Calculated properties

DFT (r2SCAN) predicts that CdS (P6$_3$mc) (on the lattice of CdSe) has a lowest optical phonon at the zone centre (negative if imaginary) of 50.29 cm⁻¹.
DFT (LDA) gives PbGe$_2$ (P$\bar{3}$m1) a theoretical band gap of 0.00 eV.
revPBE+D3(BJ) gives Rb$_5$AuSe$_3$ (P$\bar{6}$2m) (on the lattice of Rb5AgSe3) a mean electron effective mass of 0.29 m_e.
DFT (PBEsol) predicts that YAlO$_3$ (R$\bar{3}$c) (remark: doubtful) has a static dielectric constant of 56.5. As measured, YAlO3 (orthorhombic, Pnma) has a static permittivity of 16 (at 1 MHz).
DFT (PBE) gives NbCo$_2$Cu (P3m1) a net magnetic moment of 0.75 μB/atom.
r²SCAN+D3(BJ) gives TiBr$_4$ (C2/c) (+2.4% biaxial strain in the (001) plane) a volume of 30.4 Å³/atom. In experiments on unstrained TiBr4 (Pa-3), the volume is 35.67 Å³/atom (diffraction).
DFT (PBE) gives AgAu$_3$Cu$_2$Sn$_2$ (Pm) (+3% biaxial strain in the (001) plane) a density of states within about 0.2 eV of the Fermi level of 0.327 states/eV per atom, an energy relative to the unstrained cell of 8.248 meV/atom and a mean in-plane stress, positive in tension of 2.170 GPa.
SevenNet-l3i5+D3(BJ) (machine-learned potential) gives ordered Sc$_{0.8}$Al$_{0.2}$N (R$\bar{3}$m) a lowest optical phonon at the zone centre (negative if imaginary) of 120.3 cm⁻¹.
DFT (PBE) gives chalcopyrite AgAlSe$_2$ (I$\bar{4}$2d) (-1.5% biaxial strain in the (110) plane) (remark: without LO-TO splitting) a highest zone-center phonon frequency of 351 cm-1.
DFT (r2SCAN) gives ordered RbTa$_{0.5}$Nb$_{0.5}$O$_3$ (Pmm2) (at 20 GPa) a longest distance from Nb to its first shell of neighbours of 1.964 Å and a change in volume of -10.44 %.
MACE-MPA-0 (machine-learned potential) gives NbZrO$_4$ (P4/nbm) (remark: without LO-TO splitting) a highest zone-center phonon frequency of 600 cm-1.
DFT (PBE) predicts that Ca$_3$FeCu$_2$Pb$_3$ (Imm2) has a formation energy of -0.19 eV/atom.